Calculated properties

Calculations on monoclinic C$_{11}$H$_{16}$Cl$_{3}$N$_{3}$OV in P2$_{1}$ with HSE06 hybrid DFT yield a calculated least direct gap of 4.17 eV.

Calculations on tetragonal disilver selenide in P4/nmm with HSE06 hybrid DFT yield a calculated least direct gap of 2.10 eV and a calculated band gap with spin-orbit coupling of 0.86 eV. Experimentally, Ag2Se (P212121) has a band gap of 0.2 eV (polycrystal). Experimentally, Ag2Se (phase not stated) has a band gap of 0.15 eV (298 K, direct).

With HSE06 hybrid DFT, we obtain for Rb3LaV2O8 in P21/m a calculated least direct gap of 5.38 eV and a calculated band gap with spin-orbit coupling of 5.33 eV.

Calculations on triclinic Br6 K2 Ru1 Tl1 in P-1 with HSE06 hybrid DFT yield a calculated least direct gap of 1.98 eV.

With HSE06 hybrid DFT, we obtain for Na6HgBr6Cl2 in Fm-3m a calculated least direct gap of 3.09 eV, a calculated band gap with spin-orbit coupling of 3.05 eV and a calculated least direct gap with spin-orbit coupling of 3.05 eV.

Calculations on monoclinic C14H14AgN5O2 in P2/c, #13 with HSE06 hybrid DFT yield a calculated least direct gap of 2.59 eV and a calculated band gap with spin-orbit coupling of 2.54 eV.

Calculations on K2CeYTe4 in P2/m with HSE06 hybrid DFT yield a calculated least direct gap of 2.08 eV.

Calculations on triclinic Au1 H6 Rb1 Si1 in P1 with HSE06 hybrid DFT yield a calculated least direct gap of 4.94 eV, a calculated band gap with spin-orbit coupling of 4.73 eV and a calculated least direct gap with spin-orbit coupling of 4.81 eV.

Calculations on cubic F6 In1 Lu1 in Fm-3m with HSE06 hybrid DFT yield a calculated least direct gap of 8.13 eV, a calculated band gap with spin-orbit coupling of 7.80 eV and a calculated least direct gap with spin-orbit coupling of 8.01 eV.

With r2SCAN+rVV10, we obtain for Ca(NH3BH3)2(BH4)2 in Aea2 a calculated least direct gap of 6.12 eV.

Calculations on SrH2Cl2 in C2/m with HSE06 hybrid DFT yield a calculated least direct gap of 7.39 eV and a calculated band gap with spin-orbit coupling of 7.38 eV.

Calculations on monoclinic Bi2 Na3 S6 Sc1 in C2/m with HSE06 hybrid DFT yield a calculated least direct gap of 2.77 eV, a calculated band gap with spin-orbit coupling of 1.98 eV and a calculated least direct gap with spin-orbit coupling of 2.20 eV.

Calculations on monoclinic Li1 O5 Pu1 Sr1 in C2/c with HSE06 hybrid DFT yield a calculated least direct gap of 3.20 eV.

With HSE06 hybrid DFT, we obtain for monoclinic Ge1 Li2 Np1 Se4 in P2/m a calculated least direct gap of 1.03 eV.

With r2SCAN+rVV10, we obtain for monoclinic C$_{10}$H$_{19}$Cl$_{2}$N$_{5}$O$_{2}$ in P2$_{1}$ a calculated least direct gap of 4.84 eV.

Calculations on orthorhombic cobaltous fluoride in Pnma with HSE06 hybrid DFT yield a calculated least direct gap of 5.13 eV.